Simulation summary

GaAl6As7 (Cm), neutral arsenic vacancy defect (site 6 of 7), 42-atom supercell by PBE+D3 (remark: doubtful: the moment doesn't fit the electron count, so bands are partly filled on this k-mesh) → calculated widest gap near the Fermi level 0.506 eV, calculated gap between filled and empty levels 0.000 eV
GaAlO3 (R3c) by LAK → calculated widest gap near the Fermi level 5.009 eV, calculated gap between filled and empty levels 5.009 eV; vs measured: GaAlO3 (alloy, R-3c): band gap = 6.45 eV (film, XPS energy-loss onset)